DFT results

Within rev-vdW-DF2, Ge2BiSbTe5 in R3m (under biaxial strain of -1.5% in the (0001) plane) is found to have a length of lattice vector a of 4.196 Å, a unit-cell parameter c of 54.31 Å, a density ρ of 6.700 g/cm3, an average nearest-neighbour interatomic distance of 2.957 Å, a shortest Ge–X distance (X in the first shell) of 2.819 Å and a longest Ge–X distance (X = first-shell neighbor) of 2.828 Å.

Ga2AlAs3 in P3m1 was studied in DFT (PBEsol), where its length of lattice vector a equals 4.023 Å, its unit-cell parameter c equals 9.849 Å, its density ρ equals 4.706 g/cm3, its average nearest-neighbour interatomic distance equals 2.461 Å, its shortest Ga–X distance (X in the first shell) equals 2.461 Å and its longest Ga–X distance (X = first-shell neighbor) equals 2.469 Å.

Within PBE+D3(BJ), HfPtSe4 in P2/m (+2.4% biaxial strain in the (100) plane) is found to have a length of lattice vector a of 5.744 Å, a lattice constant b of 3.831 Å, a unit-cell parameter c of 6.246 Å, a density ρ of 8.336 g/cm3, an average nearest-neighbour interatomic distance of 2.584 Å and a shortest Se–X distance (X in the first shell) of 2.557 Å.

ordered Ta0.8Nb0.2C in R-3m (under biaxial strain of +2% in the (0001) plane) was studied in DFT-LDA, where its length of lattice vector a equals 3.192 Å, its unit-cell parameter c equals 37.76 Å, its density ρ equals 13.11 g/cm3, its average nearest-neighbour interatomic distance equals 2.228 Å, its shortest C–X distance (X in the first shell) equals 2.221 Å and its longest C–X distance (X = first-shell neighbor) equals 2.240 Å.

Within PBE+U, Eu2Ni2In in P4/mbm is found to have a length of lattice vector a of 7.300 Å and a unit-cell parameter c of 4.290 Å.

Within DFT (PBEsol), In2AlAs2Sb in Imm2 (uniaxial strain ε = -1% along [001]) is found to have a length of lattice vector a of 4.320 Å, a lattice constant b of 4.348 Å, a unit-cell parameter c of 18.11 Å, a density ρ of 5.157 g/cm3, an average nearest-neighbour interatomic distance of 2.598 Å and a shortest Sb–X distance (X in the first shell) of 2.648 Å.

ZrTa3Nb4N8 in P3m1 (pressure: 3 GPa) was studied in r2SCAN meta-GGA, where its length of lattice vector a equals 2.975 Å, its unit-cell parameter c equals 22.33 Å, its density ρ equals 10.84 g/cm3, its average nearest-neighbour interatomic distance equals 2.201 Å, its shortest Nb–X distance (X in the first shell) equals 2.171 Å and its longest Nb–X distance (X = first-shell neighbor) equals 2.225 Å.

Within DFT (PBEsol), Pt3Ag in Cmmm is found to have a length of lattice vector a of 5.562 Å, a lattice constant b of 7.989 Å, a unit-cell parameter c of 2.747 Å, a density ρ of 18.86 g/cm3, an average nearest-neighbour interatomic distance of 2.747 Å and a shortest Pt–X distance (X in the first shell) of 2.747 Å.

Pb5C3Ge2 in R3m (at 2 GPa) was studied in DFT (PBE), where its length of lattice vector a equals 3.706 Å, its unit-cell parameter c equals 57.95 Å, its density ρ equals 8.798 g/cm3, its average nearest-neighbour interatomic distance equals 2.476 Å, its shortest Pb–X distance (X in the first shell) equals 2.284 Å and its longest Pb–X distance (X = first-shell neighbor) equals 3.027 Å.

Within DFT (PBE), a free-standing 2D crystal of AuInSe2 is found to have a length of lattice vector a of 4.358 Å, an average nearest-neighbour interatomic distance of 2.601 Å and an out-of-plane distance between the outermost atoms of 3.730 Å.

Within DFT (PBEsol), ThDy in Pm-3m (remark: not the ground state) is found to have a length of lattice vector a of 3.898 Å, a density ρ of 11.06 g/cm3 and an average nearest-neighbour interatomic distance of 3.376 Å.

Within DFT (PBE), La2Ni5Cu5 in Amm2 (under biaxial strain of -1.5% in the (001) plane) is found to have a length of lattice vector a of 8.003 Å, a lattice constant b of 5.007 Å, a unit-cell parameter c of 8.883 Å, a density ρ of 8.294 g/cm3, an average nearest-neighbour interatomic distance of 2.535 Å and a shortest Ni–X distance (X in the first shell) of 2.445 Å.

In the lab, Ni3Al (Pm-3m) shows a density of 7.5 g/cm³. Ni3Al (trinickel aluminide) in Fm-3m was studied in DFT (PBE), where its length of lattice vector a equals 5.671 Å, its density ρ equals 7.397 g/cm3 and its average nearest-neighbour interatomic distance equals 2.455 Å.

CsRb2MnF7 in P4/mbm was studied in PBE+U, where its length of lattice vector a equals 8.347 Å and its unit-cell parameter c equals 6.033 Å.

Within DFT (PBEsol), CsLaZr2Se6 in P-6m2 is found to have a length of lattice vector a of 7.002 Å, a unit-cell parameter c of 6.205 Å, a density ρ of 5.848 g/cm3 and an average nearest-neighbour interatomic distance of 2.828 Å.

When BeS (F-43m) is measured, a = 4.865 Å (sphalerite, 298 K) and the density is 2.36 g/cm³ (cubic, 298 K). Within DFT (PBE), zinc-blende BeS in F-43m is found to have a length of lattice vector a of 4.877 Å, a density ρ of 2.352 g/cm3, an average nearest-neighbour interatomic distance of 2.112 Å, a shortest Be–X distance (X in the first shell) of 2.112 Å and a longest Be–X distance (X = first-shell neighbor) of 2.112 Å.

A sheet of Ge2PBr (-1.2% uniaxial strain along a shortest lattice vector) was studied in DFT (PBE), where its length of lattice vector a equals 3.735 Å, its lattice constant b equals 4.628 Å, its average nearest-neighbour interatomic distance equals 2.504 Å, its out-of-plane distance between the outermost atoms equals 8.681 Å, its shortest P–X distance (X in the first shell) equals 2.423 Å and its longest P–X distance (X = first-shell neighbor) equals 2.493 Å.

Within rev-vdW-DF2, WSnSe4 in Pmn21 (pressure: 4 GPa) is found to have a length of lattice vector a of 3.506 Å, a lattice constant b of 6.812 Å, a unit-cell parameter c of 11.27 Å, a density ρ of 7.633 g/cm3, an average nearest-neighbour interatomic distance of 2.541 Å and a shortest Sn–X distance (X in the first shell) of 2.710 Å.

Experiment gives unstrained Cr2O3 (corundum (Al2O3 type), R-3c) a = 4.95, c = 13.66 Å. Experiment gives unstrained Cr2O3 (hexagonal, R-3c) a density of 5.2 g/cm³ (listed as specific gravity). Within DFT (PBEsol), Cr2O3 in R-3c (-1.5% uniaxial strain along [0001]) is found to have a length of lattice vector a of 4.879 Å, a unit-cell parameter c of 13.53 Å, a density ρ of 5.430 g/cm3, an average nearest-neighbour interatomic distance of 1.939 Å, a shortest Cr–X distance (X in the first shell) of 1.939 Å and a longest Cr–X distance (X = first-shell neighbor) of 1.996 Å.

ordered Sn0.125Si0.875 in Cm (uniaxial strain ε = +1.5% along [100]) was studied in r2SCAN meta-GGA, where its length of lattice vector a equals 14.87 Å, its lattice constant b equals 3.918 Å, its unit-cell parameter c equals 6.815 Å, its density ρ equals 2.991 g/cm3, its average nearest-neighbour interatomic distance equals 2.388 Å and its shortest Sn–X distance (X in the first shell) equals 2.513 Å.

In the lab, SrMg2 (P63/mmc) shows a = 6.439, c = 10.494 Å (MgZn2 type (C14)). C14 SrMg2 in P63/mmc was studied in DFT (PBEsol) (remark: doubtful: the k-mesh, or the interpolation on it, may be too coarse), where its length of lattice vector a equals 6.443 Å and its unit-cell parameter c equals 10.16 Å.

WTiMo2Te8 in Cm (under biaxial strain of +0.5% in the (100) plane) was studied in rev-vdW-DF2, where its length of lattice vector a equals 28.21 Å, its lattice constant b equals 3.587 Å, its unit-cell parameter c equals 6.246 Å, its density ρ equals 7.782 g/cm3, its average nearest-neighbour interatomic distance equals 2.741 Å and its shortest W–X distance (X in the first shell) equals 2.744 Å.

Bi2CoNiO6 in P4mm was studied in rev-vdW-DF2, where its length of lattice vector a equals 3.712 Å, its unit-cell parameter c equals 8.426 Å, its density ρ equals 9.035 g/cm3, its average nearest-neighbour interatomic distance equals 1.983 Å, its shortest Co–X distance (X in the first shell) equals 1.831 Å and its longest Co–X distance (X = first-shell neighbor) equals 1.881 Å.

Within DFT (PBEsol), ordered Sn0.5Si0.5O2 in F-43m (pressure: 1.5 GPa) is found to have a length of lattice vector a of 8.096 Å, a density ρ of 2.638 g/cm3 and an average nearest-neighbour interatomic distance of 1.657 Å.

Within DFT (PBEsol), In4Sb3Bi in Pmm2 is found to have a length of lattice vector a of 4.644 Å, a lattice constant b of 9.296 Å, a unit-cell parameter c of 6.569 Å, a density ρ of 6.052 g/cm3 and an average nearest-neighbour interatomic distance of 2.835 Å.

Within DFT (PBE), Cu2InAlS4 in I-4 (under biaxial strain of +1% in the (001) plane) is found to have a length of lattice vector a of 5.508 Å, a unit-cell parameter c of 10.76 Å, a density ρ of 4.039 g/cm3, an average nearest-neighbour interatomic distance of 2.332 Å, a shortest Cu–X distance (X in the first shell) of 2.328 Å and a longest Cu–X distance (X = first-shell neighbor) of 2.352 Å.

ordered Sn0.375Ge0.625 in Pm (under biaxial strain of -0.5% in the (001) plane) was studied in r2SCAN meta-GGA, where its length of lattice vector a equals 7.351 Å, its lattice constant b equals 4.233 Å, its unit-cell parameter c equals 7.437 Å, its density ρ equals 5.471 g/cm3, its average nearest-neighbour interatomic distance equals 2.556 Å and its shortest Sn–X distance (X in the first shell) equals 2.594 Å.

Cd4S2TeSe in Pm (Pm atomic arrangement with 46% mixed pairs) was studied in r2SCAN meta-GGA, where its length of lattice vector a equals 6.076 Å, its lattice constant b equals 4.326 Å, its unit-cell parameter c equals 8.674 Å, its density ρ equals 5.246 g/cm3 and its average nearest-neighbour interatomic distance equals 2.599 Å.

Experimentally, unstrained Sb2S3 (orthorhombic, Pnma) has a density of 4.562 g/cm³ (298 K). Sb2S3 in R-3m (-1.2% biaxial strain in the (0001) plane) was studied in PBE+D3(BJ), where its length of lattice vector a equals 3.832 Å, its unit-cell parameter c equals 27.50 Å, its density ρ equals 4.838 g/cm3, its average nearest-neighbour interatomic distance equals 2.695 Å, its shortest Sb–X distance (X in the first shell) equals 2.654 Å and its longest Sb–X distance (X = first-shell neighbor) equals 2.859 Å.

Measurements on unstrained TiRh (P4/mmm) find a = 2.988, c = 3.35 Å (diffraction). Measurements on unstrained TiRh (phase not stated) find a density of 8.31 g/cm³. tetragonal TiRh (under biaxial strain of -1% in the (110) plane) was studied in DFT (PBE), where its length of lattice vector a equals 2.964 Å, its unit-cell parameter c equals 3.381 Å, its density ρ equals 8.431 g/cm3, its average nearest-neighbour interatomic distance equals 2.674 Å, its shortest Ti–X distance (X in the first shell) equals 2.674 Å and its longest Ti–X distance (X = first-shell neighbor) equals 2.964 Å.

Within DFT (PBE), Sr2ZrTiO6 in I4/m (at 2 GPa) is found to have a length of lattice vector a of 5.656 Å, a unit-cell parameter c of 8.126 Å, a density ρ of 5.241 g/cm3, an average nearest-neighbour interatomic distance of 2.116 Å, a shortest O–X distance (X in the first shell) of 1.976 Å and a longest O–X distance (X = first-shell neighbor) of 2.085 Å.

CdSiCS in P3m1 was studied in DFT (PBEsol), where its length of lattice vector a equals 3.333 Å, its unit-cell parameter c equals 6.425 Å, its density ρ equals 4.959 g/cm3 and its average nearest-neighbour interatomic distance equals 2.083 Å.